Computed values

Q: What does rev-vdW-DF2 give for lithium gallium selenide in I$\bar{4}$2d?
A: The average electron effective mass is 0.23 m_0.

Task: estimate the GGA-PBEsol result for Al$_{2}$B$_{3}$N$_{5}$ in Imm2.
Answer: bulk modulus B 287 GPa

Task: estimate the HSE result for AuSn in Fm$\bar{3}$m.
Answer: volume per atom 23.2 Å3/atom
Measurements on AuSn (P63/mmc) find a volume of 22.35 Å³/atom (diffraction).

Task: estimate the PET-MAD-S 1.6 (machine-learned potential) result for TlInSeI$_{6}$ in I$\bar{4}$.
Answer: formation enthalpy -0.43 eV atom⁻¹

Task: estimate the HSE result for BaAgO$_{2}$ in Cmmm.
Answer: volume per atom 16.7 Å3/atom

Task: estimate the rev-vdW-DF2 result for YTiInGa in F$\bar{4}$3m (on the lattice of YScInGa).
Answer: total magnetic moment per atom 0.31 μB/atom

Task: estimate the HSE result for WTi$_{4}$C$_{5}$ in I4/m.
Answer: computed band gap E$_{g}$ 0.00 eV

Q: What does PET-OMAD-S (machine-learned potential) give for NaLiBe$_{2}$P$_{2}$ in P$\bar{3}$m1?
A: The elastic stiffness c44 is 23.99 GPa, the Poisson's ratio (Hill) is 0.199, the longitudinal acoustic velocity (polycrystalline average) is 7.255 km s⁻¹, the S-wave velocity of the polycrystalline material is 4.447 km s⁻¹ and the θ$_{D}$ from the mean sound velocity is 590.1 K.

Task: estimate the DD-r²SCANH result for BaSr2O3 in Cmcm.
Answer: computed band gap E$_{g}$ 5.24 eV

Task: estimate the HSEsol result for CuAl4InO8 in R3m (on the lattice of CuAl4GaO8).
Answer: computed band gap E$_{g}$ 2.47 eV

Task: estimate the GGA-PBEsol result for KInCl$_{4}$ in I4$_{1}$/a.
Answer: elastic stiffness c44 5.24 GPa, highest Γ-point phonon frequency of the simulation cell 311.2 cm^-1, Poisson's ratio (Hill) 0.311, longitudinal acoustic velocity (polycrystalline average) 2.685 km s⁻¹, S-wave velocity of the polycrystalline material 1.406 km s⁻¹ and θ$_{D}$ from the mean sound velocity 151.4 K

Task: estimate the r²SCAN+D4 result for CaMg in Cmmm (remark: doubtful: it includes the strain energy of another functional's geometry).
Answer: ΔH$_{mix}$ from the P63/mmc end members Mg and Ca -93.92 meV/atom

Task: estimate the r²SCAN-L result for Mg$_{2}$Cd$_{4}$SeTe$_{5}$ in P3m1.
Answer: average electron effective mass 0.14 m_0

Q: What does r²SCAN+D3(BJ) give for digallium pentatelluride in Cmc2$_{1}$?
A: The lowest zone-center optical phonon frequency (negative if imaginary) is 17.12 cm^-1.

Q: What does GGA-PBEsol give for NiAs-type scandium monotelluride in P6$_{3}$/mmc (+1% uniaxial strain along [1-100]) (remark: without LO-TO splitting)?
A: The top zone-centre optical mode is 226 cm^-1.

Q: What does HSE give for Sr$_{2}$PtAl in R3m?
A: The formation enthalpy is -0.70 eV atom⁻¹.

Q: What does PET-OMat-S (machine-learned potential) give for MnNi$_{5}$P in P4/mmm?
A: The lowest zone-center optical phonon frequency (negative if imaginary) is 144.7 cm^-1.

Task: estimate the BLYP result for SrHfP$_{2}$O$_{8}$ in P$\bar{3}$.
Answer: computed band gap E$_{g}$ 4.29 eV

Q: What does AM05 give for Zn$_{3}$MoO$_{6}$ in R3 (+2% biaxial strain in the (0001) plane)?
A: The ⟨ε$_{∞}$⟩ is 5.242, the mean long-wavelength refractive index is 2.289 and the birefringence n$_{∥}$ − n$_{⊥}$ relative to the optic axis is -0.240.

Task: estimate the PET-OMAD-S (machine-learned potential) result for BaCa$_{2}$S$_{3}$ in Immm.
Answer: bulk modulus B 46 GPa

Task: estimate the rSCAN result for MgCd2Sn in P4/mmm.
Answer: volume per atom 22.6 Å3/atom

Q: What does r²SCAN+D3(BJ) give for VPt$_{2}$S$_{6}$ in C2/m?
A: The mean V-site bond distance (CN = 6) is 2.393 angstrom.

Task: estimate the HSE result for ZrNbAs2 in P-6m2.
Answer: computed band gap E$_{g}$ 0.00 eV

Q: What does HSE give for AgCuGa$_{2}$ in I4/mmm (remark: doubtful: it includes the strain energy of another functional's geometry)?
A: The formation enthalpy is 0.03 eV atom⁻¹.